Simulation summary

Ge₃Br₂I₄ (P3̄m1), +2% biaxial strain in (0001), no Poisson relaxation / optB88-vdW / calculated Eg^dir 1.144 eV
HfGeSi2O8 (C2/m) / GW (G0W0@PBE) / calculated band gap 5.43 eV
Ti (Fm-3m) / LDA / atomic volume 16.0 Å³/atom [observed: Ti (P63/mmc): volume 17.66 Å³/atom (diffraction)]
ordered Sn₀.₁Si₀.₉ (I4̄) / GFN1-xTB (tight binding) / harmonic average of the effective mass of holes over crystal directions 0.274 m0 / Voigt–Reuss–Hill shear modulus 43.44 GPa / modulus of elasticity (Hill average) 111.5 GPa / c11 135.4 GPa / c12 56.49 GPa